First-principles data

formula  space group  system  functional  remark  result  experiment
Cu2CdSnSeS3  P1, No. 1  on the lattice of Cu2CdGeSeS3  r2SCAN  -  calculated lowest direct band-gap energy E_dir 0.356 eV  -
C22H32Se4  P-1, No. 2  on the lattice of C22H32S4  HSE06+D3(BJ)  -  calculated band gap E_g 2.3 eV  -
SnSi3O8  C2, No. 5  -  HSE06@PBE  -  calculated band gap E_g 5.4 eV  -
HfSeHBr  R3m, No. 160  -  vdW-DF2  -  lowest optical-branch frequency at the BZ center (negative for an imaginary mode) 100.8 cm^-1  -
intermetallic Sr2Zn4Ga3Sn  P-4m2, No. 115  at 4 GPa  r2SCAN  -  volumetric strain -6.195 %  -
intermetallic La2Rh2PdGa3  Amm2, No. 38  -  PET-MAD-S 1.6 (machine-learned potential)  -  lowest optical-branch frequency at the BZ center (negative for an imaginary mode) 48.54 cm^-1  -
Ga4P3N  Pm-3m, No. 221  -  HSE06  doubtful: it includes the strain energy of another functional's geometry  heat of formation 0.3 eV/atom  -
intermetallic AgLaPt2Al2  P-3m1, No. 164  -  HSE06  -  bulk modulus 111 GPa  -
BTe  P-3m1  -  revM11  -  calculated lowest direct band-gap energy E_dir 7.626 eV; median optical transition energy E_med 10.05 eV  -
barium uranium lead oxide (Ba2UPbO6)  Fm-3m, No. 225  -  HSE06  -  calculated lowest direct band-gap energy E_dir 2.724 eV; hole eff. mass (directional harmonic avg.) 1.541 m0  -
strontium indium oxide (SrIn2O4)  I4/mmm, No. 139  -  MACE-MPA-0+D3(BJ) (machine-learned potential)  -  average volume per atom 14 Å3/atom  SrIn2O4 (Pnma): volume 13.10 Å³/atom (diffraction)
aluminum titanium oxide (Al2Ti2O7)  C2/c, No. 15  +0.75% uniaxial strain along [001]  rigid-ion Morse (force field)  -  elastic strain energy 0.321 meV atom⁻¹; uniaxial stress σ (positive in tension) 1.186 GPa  -
intermetallic Zr3W  Immm, No. 71  -  r2SCAN  -  bulk modulus 114 GPa  -
LaIr2  Fd-3m  -  PBEsol+D3(BJ)  -  average volume per atom 18 Å3/atom  volume 18.92 Å³/atom (diffraction)
intermetallic Ag5Pt4Ni  Pmmm, No. 47  -  PBEsol  -  total magnetic moment per atom 0.0 μB/atom  -
Pb4SnS3Se2  I4/mmm, No. 139  -  PBEsol  -  bulk modulus 57 GPa  -
C18H14O2S2  P-1, No. 2  at 2 GPa  PET-MAD-S 1.6+D3(BJ) (machine-learned potential)  -  average volume per atom 9 Å3/atom  C18H14O2S2 (P-1) at ambient pressure: volume 10.94 Å³/atom (293 K, diffraction)
intermetallic Mo4Mn5CrCo2  C2/m, No. 12  -  HSE06  -  average volume per atom 12 Å3/atom  -
intermetallic LaPtGa3  I4mm, No. 107  -  r2SCAN  -  density ρ 9.005 g/cm^3; mean distance to the closest neighbouring atom 2.636 Å; unit-cell edge length a 4.365 Å; cell parameter along the c axis 10.51 Å; average of the 5 shortest interatomic distances from the Pt site 2.497 Å  -
Nb2CSe2  R-3m, No. 166  -1% biaxial strain in the (0001) plane  r2SCAN+D3(BJ)  -  average volume per atom 17 Å3/atom  -
intermetallic LiNbFeSn  F-43m, No. 216  +1% biaxial strain in the (001) plane, other dimensions held  r2SCANh  -  calculated lowest direct band-gap energy E_dir 1.883 eV  -
hafnium cobalt nickel silicide (HfCoNiSi3)  R3m, No. 160  +1.5% biaxial strain in the (0001) plane  HSE06  -  density of electronic states g(E) within roughly 0.2 eV on either side of the Fermi level 0.245 states/eV per atom  -
barium strontium cobalt oxide (BaSrCo4O8)  P-3, No. 147  +3% uniaxial strain along [0001], other dimensions held  BLYP  -  maximum local spin moment 2.161 μ_B  -
CuGa2PSe2  I-4m2  on the lattice of CuGa2AsSe2  HSE12s  -  strong-absorption edge at α = 10 × 10⁴ cm⁻¹ 2.417 eV; power reflection coefficient at 589 nm 27.17 %; 589 nm refractive index 3.152; imaginary refractive index (589 nm) 0.267; 193 nm refractive index 2.692; imaginary refractive index (193 nm) 2.293  -